DFT results

Calculations on orthorhombic ZnNiHf4 (space group Cmmm) (using the Hf4PdZn cell parameters) with r2SCAN yield an electronic density of states near the Fermi level (within about 0.2 eV) of 0.541 states/eV per atom.
Calculations on orthorhombic ordered HgS0.4Se0.4Te0.2 (space group Imm2) with PET-MAD-S 1.6 (machine-learned potential) (remark: without LO-TO splitting) yield a maximum zone-center phonon frequency (no LO-TO splitting) of 223 1/cm.
Calculations on monoclinic ordered Ba0.5Sr1.5H3Br (space group Cm) with evGW0@r2SCAN yield a calculated band gap of 4.16 eV.
With PBEsol, we obtain for tetragonal Mg4GeSe5 (space group I4/m) (+1.5% biaxial (001) strain at constant perpendicular cell length) a strain-induced change in total energy of 4.525 meV per atom and an average in-plane stress (tensile positive) of 2.250 GPa.
With GW (G0W0@r2SCAN), we obtain for trigonal SrGeSeO6 (space group P312) a calculated band gap of 5.60 eV.
Calculations on CdSnO3 (space group Pnma) with r2SCAN yield a volume per atom of 12.1 Å^3/atom.
With PET-OMAD-S (machine-learned potential), we obtain for cubic Zn3CaO4 (space group Pm-3m) a Debye temperature from elastic constants of 569.7 K.
Calculations on cubic SnZrBa2O6 (space group Fm-3m) with HSE06 yield a calculated band gap of 5.87 eV. Experimentally, BaZr0.5Sn0.5O3 (alloy, Pm-3m) has a band gap of 4.2 eV (UV-vis diffuse reflectance at room temperature).
With r2SCAN, we obtain for monoclinic WPbO5 (space group Cm) an avg. NN distance at the Pb site (5 neighbors) of 2.139 angstrom.
With MACE-MPA-0 (machine-learned potential), we obtain for orthorhombic Ag3Ru3Mo2 (space group Amm2) a compression modulus of 153 GPa.
Calculations on tetragonal Al2ScN3 (space group I-4m2) (uniaxial strain ∥ [001]: -1%) with PBEsol yield a volume per atom of 11.6 Å^3/atom.
Calculations on orthorhombic AlCuPt2 (space group Pmmm) with PBEsol (remark: without LO-TO splitting) yield a maximum zone-center phonon frequency (no LO-TO splitting) of 298 1/cm.